Computed values

At the r2SCAN+DMFT on the frontier bands at 600 K, paramagnetic level, GdFeO3-type YVO3 shows a paramagnetic bandgap Eg from DMFT in the frontier-band subspace of 1.68 eV and a persistent local magnetic moment (frontier-band DMFT) of 2 μB. Experiment gives YVO3 (Pnma) a band gap of 1.6 eV (orthorhombic distorted perovskite, single crystal, spectroscopic ellipsometry).
According to r2SCAN+DMFT on the frontier bands at 600 K, paramagnetic, orthorhombic Al2 O5 V1 in Cmcm, no. 63 has a paramagnetic bandgap Eg from DMFT in the frontier-band subspace of 2.98 eV and a persistent local magnetic moment (frontier-band DMFT) of 1 μB.
At the r2SCAN+DMFT on the frontier bands at 600 K, paramagnetic level, triclinic Al1 O3 V1 in P-1, no. 2 (bands: r2scan, kelvin: 600) shows a paramagnetic bandgap Eg from DMFT in the frontier-band subspace of 3.25 eV and a persistent local magnetic moment (frontier-band DMFT) of 2 μB.
At the r2SCAN+DMFT on the frontier bands at 600 K, paramagnetic level, rhombohedral Cr1 K1 S2 in R-3m, no. 166 shows a paramagnetic bandgap Eg from DMFT in the frontier-band subspace of 3.3 eV and a persistent local magnetic moment (frontier-band DMFT) of 3 μB.
At the r2SCAN+DMFT on the frontier bands at 600 K, paramagnetic level, Mg5VO6 in P2/m (bands: r2scan, kelvin: 600) shows a paramagnetic bandgap Eg from DMFT in the frontier-band subspace of 5.38 eV and a persistent local magnetic moment (frontier-band DMFT) of 3 μB.